crystal	space group	case	method	remark	result	experiment
dwornikite (NiSO₄·H₂O)	-	-	r2SCANh	-	energy of formation -1.4 eV per atom	-
marcasite-type OsSb₂	-	-	AM05	-	lattice constant a 5.951 Å; lattice constant b 6.678 Å; lattice constant c 3.196 Å	a = 5.912, c = 3.196 Å (on the paper's own axes)
SmPO4	P21/c	-	PBE+D3	-	static permittivity 12	static permittivity 11.1 (ceramic, microwave frequency)
CuSiO3·H2O	R-3	-	AM05	-	volume 10 Å³ per atom	volume 9.92 Å³/atom (diffraction)
Ti₂InC MAX phase	-	-	optB86b-vdW	-	volume 15 Å³ per atom	-
hexagonal Na3Sb	P63/mmc	on the r2SCAN+rVV10 structure	evGW0	-	calculated band gap 1.6 eV	band gap 1.1 eV (α)
CsGdZnTe₃	Cmcm	-	r2SCAN+D3	-	calculated least direct gap 1.83 eV	band gap 2.12 eV (orthorhombic, approximate)
zincblende InP	-	-	r2SCAN+rVV10	without LO-TO splitting	top optical phonon 300 cm⁻¹	highest zone-centre phonon 304 cm⁻¹ (at room temperature, by Raman scattering, on a single crystal)
hexagonal MgB₂	-	-	AM05	-	energy of formation -0.1 eV per atom	formation enthalpy -51.5 kJ/mol (calorimetry)
Cs₂SnI₆ double perovskite	-	-	HSEsol	-	calculated least direct gap 0.89 eV	-
CaTaO2N	Pmc21	-	BEEF-vdW	-	energy of formation -2.4 eV per atom	-
sillenite Bi₁₂GeO₂₀	-	at the r2SCAN geometry	DD-RSH-CAM with spin-orbit coupling	-	calculated band gap 3.9 eV	optical gap 3.0 eV (absorption edge, approximate)
D022 VNi₃	-	-	revPBE+D3	-	spin moment of V 0.00 μB; spin moment of Ni 0.00 μB	-
Mo₂BC	Cmcm	-	rVV10	-	lattice constant a 3.125 Å; lattice constant b 17.600 Å; lattice constant c 3.090 Å	-
GdAs	Fm-3m	-	rVV10	-	net moment 3.5 μB per atom	-
rhombohedral Zn₂GeO₄	-	at the r2SCAN geometry	GLLB-SC	-	calculated band gap 4.5 eV	band gap 4.4 eV (powder, diffuse reflectance)
paraelectric SbSI	-	using the r2SCAN-rVV10 relaxed structure	G0W0@r2SCAN, plus r2SCAN's shift by spin-orbit coupling	-	calculated least direct gap 2.38 eV	smallest direct gap 1.88 eV (paraelectric, along c, 298 K, E parallel to c, absorption edge)
spinel ZnGa₂O₄	Fd3̄m	-	r2SCANh	-	static permittivity 10	static permittivity 11.3 (single crystal, capacitance)
orthorhombic perovskite SmScO₃	-	-	LDA	-	isotropic shear modulus 91.2 GPa; isotropic Young's modulus 236 GPa; isotropic Poisson's ratio 0.294; elastic constant C11 328 GPa; elastic constant C12 132 GPa; elastic constant C13 149 GPa	-
beta-K₂CrO₄	-	-	HSE06+D3	of the electrons alone, at long wavelengths	refractive index 1.63; birefringence 0.0179	refractive index 1.722 (tarapacaite, α, orthorhombic, single crystal, at 589 nm)
PrAlO₃	R3̄c	-	RPBE	-	bulk modulus 171 GPa	-
Ca₄Al₆WO₁₆	I4̄3m	-	vdW-DF3-opt2	-	isotropic shear modulus 33.5 GPa; isotropic Young's modulus 88.8 GPa; isotropic Poisson's ratio 0.326; elastic constant C11 108 GPa; elastic constant C12 73.7 GPa; elastic constant C13 73.7 GPa	-
Ti₂AlC MAX phase	P6₃/mmc	-	BLYP	-	volume 14 Å³ per atom	-
wolframite InTaO₄	P2/c	-	revPBE	-	isotropic shear modulus 64.6 GPa; isotropic Young's modulus 171 GPa; isotropic Poisson's ratio 0.321; elastic constant C11 232 GPa; elastic constant C12 124 GPa; elastic constant C13 128 GPa	-
β-AgI	-	-	PBE+D3	-	elastic constant C33 43.2 GPa; elastic constant C44 3.7 GPa; elastic constant C66 3.8 GPa	C33 35.4 GPa (wurtzite, 298 K), C44 3.73 GPa (295 K), C66 3.99 GPa (wurtzite, 298 K)
monoclinic Al₂Mo₃O₁₂	-	-	RPBE	-	energy of formation -2.2 eV per atom	-
CePt₂	Fd3̄m	-	r2SCAN+D4	-	energy of formation -1.1 eV per atom	-
half-Heusler MnPtSn	-	-	optB88-vdW	-	lattice constant a 6.208 Å	a = 6.263 Å (diffraction)
rock-salt CaTe	Fm-3m	-	r2SCAN0	-	calculated least direct gap 4.50 eV	-
D022 VPt₃	I4/mmm	-	revPBE+D3	in its own antiferromagnetic order	net moment 0.0 μB per atom	saturation moment per atom 0.025 μB (4.2 K, high-field magnetization to 150 kOe)
Li₂B₄O₇	I4₁cd	-	revPBE+D3, Reuss's bound, as under hydrostatic pressure	-	bulk modulus 39 GPa	-
BaFe₁₂O₁₉	P6₃/mmc	-	B3LYP	-	energy of formation -1.9 eV per atom	-